NiCrO4 (Cmcm): calculated and measured properties

### Curie-Weiss temperature
| source | value | notes |
|---|---|---|
| measured | -105 K | orthorhombic |
| r2SCAN+U | -16 K | calculated |

### Néel temperature
| source | value | notes |
|---|---|---|
| measured | 23 K | orthorhombic |
| r2SCAN+U | 9.9 K | calculated |

### Highest zone-center phonon (calculated without LO-TO splitting)
| source | value | notes |
|---|---|---|
| measured | 925 cm⁻¹ | powder, infrared absorption |
| r2SCAN+U | 992 cm⁻¹ | calculated |

### Volume
| source | value | notes |
|---|---|---|
| measured | 11.51 Å³/atom | diffraction |
| measured | 11.57 Å³/atom | diffraction |
| r2SCAN+U+rVV10 | 11.34 Å³/atom | calculated |
| r2SCAN+U | 11.55 Å³/atom | calculated |
| DFT-LDA | 10.47 Å³/atom | calculated |
| HSE06 hybrid DFT | 11.7 Å³/atom | calculated |
| PET-OMat-S (machine-learned potential) | 12.12 Å³/atom | calculated |
| r2SCAN meta-GGA | 11.33 Å³/atom | calculated |
| MACE-MPA-0 (machine-learned potential) | 12.27 Å³/atom | calculated |
| GGA-PBEsol | 11.08 Å³/atom | calculated |
| GGA-PBE | 11.73 Å³/atom | calculated |
| r2SCAN+rVV10 | 11.11 Å³/atom | calculated |